Computed values

formula & space group & system & method & remark & result & observed \\
\hline
fcc Ir & Fm-3m & dilute Al solute & r²SCAN & it replaces Ir & heat of solution from its element -1.66 eV; heat of solution at saturation 0.41 eV; change of volume -0.7 Å³ per solute atom; strongest binding with a neighbouring vacancy -0.17 eV & - \\
Al$_3$La$_5$Ni$_2$ & Cmcm & neutral Ni-site vacancy, under nickel-rich conditions & r²SCAN & - & formation energy 1.31 eV & - \\
vanadium fluorophosphate (V(PO$_4$)F) & C2/c & (110) surface, terminated by a half-occupied layer of V, with O beneath & r²SCAN+U & - & surface energy 0.93 J/m² & - \\
terbium(III) phosphate (TbPO$_4$) & I4$_1$/amd & O-site vacancy & r²SCAN with HSE06 band edges & further charges may be stable & emission width at 300 K (electron capture at charge +2) 0.98 eV & - \\
distrontium stannate (Sr$_2$SnO$_4$) & Cmce & Sr-site vacancy & r²SCAN with HSE06 band edges & - & emission width at 300 K (electron capture at charge -1) 0.62 eV & - \\
ZnSn0.375Ge0.625As2 & I-42d & random alloy & HSE06 & - & gaps to the conduction edge at other points (zone-boundary point k = (0.5, 0.5, 0)) 1.29 eV & - \\
scandium orthoniobate (ScNbO$_4$) & Pnc2 & vanadium substituting for Sc & r²SCAN with HSE06 band edges & - & transition level above valence band (+2/+1) 2.38 eV; transition level below conduction band (+2/+1) 2.54 eV; transition level above valence band (+1/0) 2.96 eV; transition level below conduction band (+1/0) 1.96 eV; transition level above valence band (0/-1) 4.05 eV; transition level below conduction band (0/-1) 0.86 eV & - \\
21R-carborundum & R3m & P substituting for Si, Wyckoff site 3a, x = 0, y = 0, z = 0.62 & r²SCAN with HSE06 band edges & - & transition level above valence band (+1/0) 2.67 eV; transition level below conduction band (+1/0) 0.07 eV & SiC (4H, P63mc): defect level below the conduction band = 93 meV (for P, donor); SiC (6H, P63mc): defect level below the conduction band = 110 meV (for P, donor, cubic sites, electrical measurements) \\
ZrTe$_{2.25}$S$_{0.75}$ & P2$_1$/m & disordered solid solution & r²SCAN+rVV10 & - & formation energy -0.94 eV per atom & - \\
β-dialuminium titanium pentaoxide & - & H interstitial, under the most favorable growth conditions for the defect & r²SCAN with HSE06 band edges & - & formation energy with Fermi level at valence band top (charge +1) -2.03 eV; formation energy with Fermi level at valence band top (charge 0) 1.82 eV; formation energy with Fermi level at valence band top (charge -1) 5.93 eV & - \\
CuGeAsS & R3m & N on S's site, in the growth that favours it most & r²SCAN with HSE06 band edges & - & formation energy with Fermi level at valence band top (charge 0) 2.53 eV; formation energy with Fermi level at valence band top (charge -1) 2.60 eV & - \\
Br$_5$Cs$_3$Hg & Pnma & (001) surface, Br-terminated, with Cs beneath & r²SCAN+rVV10 & - & tensile surface stress averaged over directions 0.1 N/m & - \\
wurtzite beryllium monoxide & - & diffusion of interstitial Sb, charge state -1 & r²SCAN & - & migration barrier (within the (0 0 1) plane) 1.21 eV; upper bound on the migration barrier (in all three dimensions) 1.33 eV & - \\
Ruddlesden-Popper Cu$_2$F$_7$K$_3$ & - & - & r²SCAN & - & volume 14.2 Å³ per atom & volume = 14.77 Å³/atom (diffraction) \\
Mg$_6$MnS$_8$ & Fm$\bar{3}$m & (100) surface, Mg$_2$MnS$_4$-terminated, with S beneath, from the bulk band edges & r²SCAN & - & ionization potential 5.93 eV & - \\
monoclinic hafnium dioxide & - & Li interstitial & PBE0 & some electrons of Li_i(-1) may be the host's own & metastable transition level above valence band (0/-1) 5.81 eV & - \\